Calculated properties

According to PBE0@PBE, HfSn2GeO8 (space group Pmmm) ((100) in-plane biaxial strain of +1.6%) has a calculated band gap of 3.60 eV.
According to PBEsol0, SnSi5C6 (space group R3) has a calculated band gap of 3.90 eV.
At the AM05+U level, Li3Fe3PdO8 (space group R-3m) shows a calculated band gap of 1.26 eV.
According to HSE, ordered Sc0.75Al0.25N (space group C2/m) (-2.4% (001) biaxial strain, out-of-plane dimension fixed) has a calculated band gap of 1.19 eV.
According to PBEsol+U, ScCu2InO4 (space group C2/m) has a calculated band gap of 1.27 eV.
According to GGA-PBEsol, Al2ZnSnO6 (space group P-6m2) has a calculated band gap of 0.00 eV.
At the HSE level, HgTe (space group F-43m) (constrained to the CdTe lattice) shows a calculated band gap of 0.00 eV. In the lab, unstrained HgTe (F-43m) shows a band gap of 0 eV (a semimetal, at an unstated temperature).
According to GW (G0W0 from PBE), ordered CdS0.5Se0.5 (space group P3m1) ((0001) in-plane biaxial strain of -4.5%) has a calculated band gap of 1.29 eV.
At the HSE06@PBE level, ZnSiN2 (space group P3m1) (uniaxial [1-100] strain of +0.8%) shows a calculated band gap of 2.18 eV.
At the GGA-PBE level, ordered Ge0.125Si0.875 (space group R3) ((0001) in-plane biaxial strain of +2.4%) shows a calculated band gap of 0.00 eV.
At the r²SCAN level, SnPtS4 (space group P2/m) shows a calculated band gap of 0.87 eV.
According to r²SCAN, 1T-PdTe2 (+2% strain along [1-100], no Poisson relaxation) has a calculated band gap of 0.00 eV. In experiments on unstrained PdTe2 (C6, P-3m1), the band gap is 0 eV (a metal, no gap).
According to SCAN, TiTaCAl (space group R3m) (constrained to the TiTaCSi lattice) has a calculated band gap of 0.00 eV.
At the GW (G0W0 from PBE) level, TiO2 (space group P42/nmc) shows a calculated band gap of 3.78 eV. Experiment gives TiO2 (anatase, I41/amd) a band gap of 3.2 eV (bulk value).
According to r²SCAN, Mg2AgCd (space group Fm-3m) has a calculated band gap of 0.00 eV.
According to PBE0@PBE, Pb2SnI6 (space group P3m1) has a calculated band gap of 3.26 eV.
At the HSE level, PbHgS2 (space group P3m1) shows a calculated band gap of 1.32 eV.
According to r²SCAN, In (space group I4/mmm) (+3% biaxial strain in the (001) plane) has a calculated band gap of 0.00 eV. When unstrained In (I4/mmm) is measured, the band gap is 0 eV (a metal, no gap).
According to GGA-PBEsol, MgHg2O3 (space group Cmc21) has a calculated band gap of 0.00 eV.
According to GGA-PBE, Bi2TiFeO6 (space group Amm2) (remark: doubtful) has a calculated band gap of 0.17 eV.
According to HSE06@PBE, GaAlN2 (space group P3m1) (+1.2% biaxial strain in the (0001) plane) has a calculated band gap of 3.76 eV.
According to HSE06@PBE, YBi2O4Cl (space group P4/mmm) (+2.25% uniaxial strain along [001], other dimensions held) has a calculated band gap of 2.53 eV. Experimentally, unstrained YBi2O4Cl (P4/mmm) has a band gap of 2.5 eV (powder, diffuse reflectance).
According to PBEsol0, Ba2SnTiO6 (space group P4/mmm) (uniaxial [100] strain of +1%) has a calculated band gap of 4.00 eV.
At the PBE0@PBE level, WMo3Se2Te6 (space group P-6m2) (+1.12% shear strain between [11-20] and [1-100]) shows a calculated band gap of 1.44 eV.
According to GGA-PBE, tetragonal double perovskite Sr2GaSbO6 has a calculated band gap of 1.56 eV. In experiments on Sr2GaSbO6 (I4/m), the band gap is 3.83 eV (B-site ordered tetragonal double perovskite, powder, 300 K, diffuse reflectance).
According to HSE06@PBE, Sr2HfPbO6 (space group P4/mmm) has a calculated band gap of 2.08 eV.
According to HSE06@PBE, ordered Hg0.5Zn0.5S (space group P3m1) (uniaxial [11-20] strain of +3%) has a calculated band gap of 1.40 eV.
According to HSE06@PBE, InAl5P6 (space group Cm) (uniaxial [010] strain of -1%) has a calculated band gap of 2.36 eV.
At the GGA-PBE level, SbCrN (space group P4/nmm) shows a calculated band gap of 0.00 eV.
At the B3LYP level, marcasite-type FeSe2 ((010) in-plane biaxial strain of +2%) shows a calculated band gap of 1.92 eV. As measured, unstrained FeSe2 (Pnnm) has a band gap of 0.9 eV.
At the LDA+U level, ZnTiO3 (space group Pna21) ((001) in-plane biaxial strain of +3%) shows a calculated band gap of 3.16 eV. When unstrained ZnTiO3 (R-3) is measured, the band gap is 3.06 eV.
According to GW (G0W0 from PBE), ordered Ge0.25Si0.75O2 (space group Cmmm) has a calculated band gap of 6.63 eV.